DFT results

Formula, Symmetry, Case, Method, Remark, Result, lab value
ZnNiO2, C2/m, -, PBEsol, not the ground state, largest spin moment on one atom 1.520 μB, -
Na₃PS₂Se₂, Fmm2, -, r2SCAN, -, electron effective mass 0.63 electron masses, -
alpha-quartz SiO₂, P3₂21, [0001] axis strained uniaxially by +2%, WC, -, theoretical band gap 5.69 eV, "unstrained SiO2 (quartz, P3121): band gap 9.0 eV (approximate)"
wurtzite MgTe, P63mc, +0.8% biaxial strain in the (11-20) plane, RPBE, -, theoretical band gap 2.46 eV, "unstrained MgTe (β, wurtzite, P63mc): band gap 3.49 eV (direct)"
CrB-type YSi, Cmcm, biaxially strained by +2.4% in the (100) plane, PBE, -, lattice constant a 4.215 Å; lattice constant b 10.81 Å; lattice constant c 3.929 Å; density 4.340 g/cm³; mean distance to the nearest neighbour 2.760 Å; shortest distance from Si to its first shell of neighbours 2.554 Å, "YSi (Cmcm): a = 4.25 Å (on the paper's own axes); unstrained YSi (Bf, Cmcm): density 4.5 g/cm³"
ordered Zr₂In₀.₅Al₀.₅N, P6̄m2, -, PET-OMAD-S (machine-learned potential), -, formation energy -1.23 eV per atom, -
Ba₂CaWS₆, I4/m, biaxially strained by -3% in the (001) plane, PBEsol, -, "energy relative to the unstrained cell 14.75 meV/atom; mean in-plane stress, positive in tension -3.401 GPa", -
ZnSn2CdO4, Cm, on the lattice of ZnSn2GeO4, PBE, doubtful, hole mass (harmonic mean over directions) 0.571 m_e, -
ordered Zn₀.₇₅Cd₀.₂₅S₀.₅Se₀.₂₅Te₀.₂₅, Cm, biaxially strained by +1.5% in the (001) plane, Stillinger-Weber (force field), -, volume 24.4 Å³ per atom, -
ordered AlP₀.₇₅Sb₀.₂₅, Amm2, -, PBE, -, theoretical smallest direct gap 0.534 eV, -
Sn2ScTaO6, Pmm2, -, LDA, -, formation energy -2.73 eV per atom, -
TiPdSi2, P21/m, +1.2% biaxial strain in the (100) plane, PBEsol, -, volume 14.8 Å³ per atom, -
cubic WO₃, -, biaxially strained by -2% in the (110) plane, LDA, -, theoretical smallest direct gap 1.493 eV, "unstrained WO3 (P21/c): smallest direct gap 3.5 eV (direct optical gap, photoelectrochemical)"
1T-SnS₂, -, -, HSE06@PBE, -, theoretical band gap 2.05 eV, "band gap 2.28 eV (single crystal, XPS and inverse photoemission)"
MoRuN2, P3m1, at 10 GPa, r2SCAN, -, volume 9.8 Å³ per atom, -
ordered Sn₀.₂₅Ge₀.₁₂₅Si₀.₆₂₅, Cm, -, PBEsol, -, volume 23.6 Å³ per atom, -